DFT results

C$_2$SiTa(11$\bar{2}$0) (space group R3m, #160), 6.4 Å film by r²SCAN → VBM depth below vacuum 4.35 eV
Na2GaAlO4 (space group C2/m) by PBEsol → a-axis length 10.78 Å, lattice parameter b 2.931 Å, lattice constant c 5.087 Å
Ba2SnPbO6 (space group Fm-3m) by PBEsol (remark: doubtful: the cell and its end members may not have kept one structure) → mixing energy relative to BaSnO$_3$ and BaPbO$_3$ in the Pm$\bar{3}$m structure 3.150 meV per atom
MgS$_2$Se$_2$Zn$_3$(11$\bar{2}$0) (space group P3m1, #156), 5.9 Å film by PBEsol → surface energy γ 0.42 J m⁻²
SiO2 (space group P6322), neutral O interstitial, 36-atom cell by PBEsol → net spin magnetic moment per cell 2 Bohr magnetons
Na2Bi2S3O (space group Imm2) by PBE (remark: doubtful: the gap is so narrow that the bands may be inverted) → CBM effective mass 0.54 m_e
AlVC2 (space group R3m), (11-20) surface, 9.8 Å film by PBE → VBM depth below vacuum 4.61 eV
GaInSSe, As$_{S}$ in a sheet, 1 in 9 by PBE → electron affinity χ 5.52 eV
cooperite (PtS), (101) surface, 15.1 Å film by r²SCAN → VBM depth below vacuum 5.62 eV
SrCdZnAs2 (space group P3m1) by GLLB-SC → CBM effective mass 0.12 m_e
F$_2$Zn (space group Pbcn, #60), v$_{Zn}$ (q = 0), 24-atom cell, F-rich by LDA (remark: doubtful: it includes the strain energy of another functional's geometry) → E$_f$ 0.45 eV
NiTe (space group R-3m), sheet, 3 layers by PBE+D3(BJ) → cleavage energy E$_{cl}$ 0.86 J m⁻²
hexagonal Ni$_3$Sn by LDA → cell volume per atom 12.1 Å³ per atom; vs expt.: volume = 12.89 Å³/atom (diffraction)
Sn2Ge4Se3Te3 (space group Cm), (010) surface, 6.3 Å film by HSE06@PBE → calculated bandgap 0.93 eV
NbMoB4 (space group Pmmm) by PBEsol → density of states N(E) averaged over approximately E$_F$ ± 0.4 eV 0.407 states/eV per atom
2H-S$_2$Ta by WC → density of states N(E) averaged over approximately E$_F$ ± 0.2 eV 0.748 states/eV per atom
trirutile-type MgO$_6$Ta$_2$ by r²SCAN → calculated maximum bandgap in the neighbourhood of the Fermi energy 3.364 eV, calculated energy gap between occupied and unoccupied states 3.364 eV; vs expt.: optical gap = 4.28 eV (at an unstated temperature, from the absorption edge in transmission, on a single crystal)
Al$_2$AsGaP$_2$(010) (space group Imm2, #44), 17.6 Å film by PBEsol → surface energy γ 1.02 J m⁻²
OSc$_2$SeTe (space group R3m, #160) by PBE → density of states N(E) averaged over approximately E$_F$ ± 0.2 eV 0.167 states/eV per atom
AlGaMgO$_4$ (space group Imma, #74) by PBE0@PBE → calculated maximum bandgap in the neighbourhood of the Fermi energy 6.453 eV, calculated energy gap between occupied and unoccupied states 6.453 eV
LiSbTe$_2$(10$\bar{1}$0) (space group P$\bar{3}$m1, #164), 14.8 Å film by HSE06 → VBM depth below vacuum 5.16 eV
AlO$_3$Y (space group R3, #146), P$_{O}$ (next to 2 Al), 16.7% P by r²SCAN → net spin magnetic moment per cell 1 Bohr magnetons, maximum site-projected spin moment 0.337 Bohr magnetons
AsP$_3$S$_{12}$Zr$_2$ (space group Pm, #6) by r²SCAN → cell volume per atom 25.3 Å³ per atom
Al$_3$As$_5$Ga$_3$N (space group Pmm2, #25), v$_{Ga}$ (q = 0) (site 1 of 3), 24-atom cell, from the pure elements by LDA (remark: doubtful: it includes the strain energy of another functional's geometry) → E$_f$ 3.56 eV
Co (space group Fm$\bar{3}$m, #225) by revPBE → density of states N(E) averaged over approximately E$_F$ ± 0.2 eV 1.166 states/eV per atom, mean magnitude of the group velocity on the Fermi surface 3.753 10⁵ m/s, spin polarization around the Fermi energy -73.72 %, maximum site-projected spin moment 1.646 Bohr magnetons; vs expt.: Co (cubic close-packed (fcc), nanocrystalline, Fm-3m): ordered moment = 1.8 μB (film, 21.6 nm, for Co, 300 K, SQUID magnetometry)
Al$_4$S$_2$SeTe (space group P3m1, #156), Sn$_{Al}$ (site 3 of 4), 1 in 16 by PBE+D3(BJ) → a-axis length 3.749 Å, lattice constant c 16.13 Å, mean dopant-site bond length (CN = 4) 2.605 Å, relative change in volume per atom 0.937 %
PdPtSi$_2$(010) (space group P2$_1$/m, #11), 5.3 Å film by LDA → mean nearest-neighbour (NN) spacing 2.372 Å, distance between the top and bottom atomic planes of the slab 3.426 Å, minimum interatomic distance 2.348 Å
BiCoMnSb$_3$ (space group Pm, #6) by SevenNet-l3i5 (machine-learned potential) → K$_0$ 65 GPa
Mo$_4$SSe$_3$Te$_4$, atomically thin sheet by PBEsol (remark: doubtful) → VBM depth below vacuum 5.68 eV
monoclinic KO3Cl (space group P21/m), (010) surface, 8.4 Å film by r²SCAN → electron affinity χ 1.19 eV
PdPb2 (space group I4/mcm), (101) surface, 6.8 Å film by PBEsol → electron work function 3.97 eV
Al$_2$N$_4$ScY (space group Pmm2, #25) by PBEsol → directional harmonic mean hole mass ⟨1/m$_h$*⟩⁻¹ 0.423 m_e, frequency of the highest optical mode at Γ in the computed cell 696.1 cm^-1